DFT results

Formula, Space group, Functional, Remark, Total (electronic + ionic) dielectric constant, experiment
Li₂B₄O₇, I4₁cd, B3LYP, -, 5.4, "static permittivity 8.2 (single crystal, surface-wave substrate)"
tetragonal BaMoO₄, -, r²SCAN+rVV10, -, 9.2, "static permittivity 8.6 (polycrystal, microwave dielectric measurement)"
rocksalt LiCl, Fm-3m, PBE0, -, 14.2, static permittivity 11.05 (NaCl type)
cubic ScF₃, -, PBE0, -, 6.9, -
rhombohedral Bi2Te3, R-3m, BLYP, it relaxed far from the starting structure, 74.6, static permittivity 75 (along c)
niter (KNO₃), -, DFT (LDA), -, 4.2, static permittivity 5 (niter)
alpha-BiB₃O₆, -, r²SCAN+D3, -, 9.0, "static permittivity 12 (α, single crystal, 298 K, eps11 component, constant stress, impedance method)"
1:2 ordered perovskite Ba₃MgNb₂O₉, -, r²SCAN+D3, -, 35.8, "static permittivity 32 (perovskite, ceramic, at about 10 GHz)"